In the lab, unstrained La2O3 (hexagonal, P-3m1) shows a density of 6.51 g/cm³ (X-ray).
Q: What does DFT-PBEsol give for lanthanum oxide (La2O3) (#191) (ε_biax = +2% in the (0001) plane)?
A: The length of lattice vector a is 6.425 angstrom, the lattice constant c is 3.226 angstrom, the crystallographic density Dx is 4.690 g cm⁻³, the mean nearest-neighbour distance is 2.458 angstrom, the smallest first-neighbour distance of oxygen is 2.458 angstrom and the longest O bond length in the first coordination shell is 2.458 angstrom.

Experimentally, YN (Fm-3m) has a volume of 14.65 Å³/atom (diffraction).
Q: What does SCAN give for rock-salt YN (#225)?
A: The volume per atom is 15 Å3/atom.

Task: estimate the DFT-r2SCAN result for the Ag-In compound AgIn2 (#160).
Answer: near-Fermi-level density of states (DOS, window half-width ≈ 0.2 eV) 0.406 states/eV per atom

Q: What does PET-MAD-S 1.6 (machine-learned potential) give for AlRuN2 (R-3m)?
A: The bulk elastic modulus is 277 GPa.

Task: estimate the DFT-PBEsol result for lead zinc sulfide (PbZn4S5) (#160).
Answer: hole effective mass mh* harmonically averaged over directions 0.546 m_e

Task: estimate the SevenNet-0 (machine-learned potential) result for the Cd-Y-Pd compound CdYPd (#189).
Answer: elastic tensor component C44 18.17 GPa, Voigt-Reuss-Hill Poisson ratio ν_VRH 0.423, longitudinal wave speed cL in a polycrystal 3.482 km/s, polycrystalline transverse sound velocity 1.272 km/s and θD from elastic constants 153.2 K

Q: What does DFT-PBE give for CaSO4 (#216) (-2% [111] uniaxial strain)?
A: The E_strain is 0.835 meV atom⁻¹ and the uniaxial stress σ (positive in tension) is -0.455 GPa.

Q: What does AM05 give for HfWS3Te (#156)?
A: The near-Fermi-level density of states (DOS, window half-width ≈ 0.2 eV) is 0.407 states/eV per atom.